Computed values

G-phase Co16Hf6Si7 / DFT-r2SCAN / maximum on-site magnetic moment 1.13 μB / J_s 0.00 T / Fermi-level spin polarization magnitude 0.00 % / energy change from FM to the most stable non-FM ordering -25 meV per magnetic atom
CrW17Se36 (P-6m2) / HSE06+D3 (remark: the magnetic order is undecided) / maximum on-site magnetic moment 2.16 μB / J_s 0.00 T
intermetallic La5RhBi2 (Pnma, #62) / r2SCAN+rVV10 (remark: the magnetic order is undecided) / maximum on-site magnetic moment 0.05 μB / J_s 0.01 T / Fermi-level spin polarization magnitude 5 %
silver hafnium tin oxide AgHf12Sn3O32 (P1, #1) / DFT-r2SCAN (remark: the magnetic order is undecided) / maximum on-site magnetic moment 0.34 μB / J_s 0.02 T / energy change from FM to the most stable non-FM ordering 0.0 meV per magnetic atom
intermetallic Ce2Zn17 (R-3m, #166) / DFT-r2SCAN / maximum on-site magnetic moment 0.94 μB / J_s 0.00 T / Fermi-level spin polarization magnitude 0.00 % / energy change from FM to the most stable non-FM ordering -22 meV per magnetic atom
mullite-type Mn2O5Pr / r2SCAN+U (remark: 4f moments left out) / maximum on-site magnetic moment 3.28 μB / J_s 0.00 T / energy change from FM to the most stable non-FM ordering -3 meV per magnetic atom
intermetallic VAl (Cmmm, #65) / DFT-r2SCAN / maximum on-site magnetic moment 1.55 μB / J_s 0.00 T / Fermi-level spin polarization magnitude 0.00 % / energy change from FM to the most stable non-FM ordering -58 meV per magnetic atom
manganese cobalt boride MnCo3B4 (P21/m, #11) / DFT-r2SCAN / maximum on-site magnetic moment 2.07 μB / J_s 0.00 T / Fermi-level spin polarization magnitude 0.00 % / energy change from FM to the most stable non-FM ordering -24 meV per magnetic atom [measured: Co0.75Mn0.25B (alloy, Pnma): saturation moment per atom = 0.2646 μB (VSM)]